Simulation summary

* ordered Si₀.₁₂₅Ge₀.₈₇₅ (P-4m2), -3% strain applied along the [110] axis: r2SCAN atomic volume 22 Å³/atom
* Ca₈Pd₃Au (P422): MACE-MPA-0 (machine-learned potential) atomic volume 29 Å³/atom
* YbWF₆ (Fm-3m): HSE06 atomic volume 19 Å³/atom
* SnPbGe₃Si₃ (Pm), (001) plane strained biaxially by +0.8%: PBEsol0 atomic volume 25 Å³/atom
* Cs₂SeN₂ (R-3m): r2SCAN atomic volume 31 Å³/atom
* RhAl (P2₁3): PET-OMat-S (machine-learned potential) atomic volume 14 Å³/atom
* SrMg2Si2 (I4/mmm): PBEsol atomic volume 22 Å³/atom
* AuIn2 (Fm-3m): PBEsol atomic volume 23 Å³/atom [expt.: volume = 22.91 Å³/atom (diffraction)]
* SrZn₂P₂ (I4/mmm): HSE06 atomic volume 20 Å³/atom
* Li₂YScI₈ (C2/m): PET-OMat-S+D3(BJ) (machine-learned potential) atomic volume 35 Å³/atom
* Ba₂ZrSnO₆ (Fm-3m), pressure: 4 GPa: r2SCAN atomic volume 14 Å³/atom
* NaAlSe₂ (C2), -2.4% strain applied along the [010] axis: MACE-MPA-0 (machine-learned potential) atomic volume 36 Å³/atom [expt.: unstrained NaAlSe2 (C2/c): volume = 24.88 Å³/atom (diffraction)]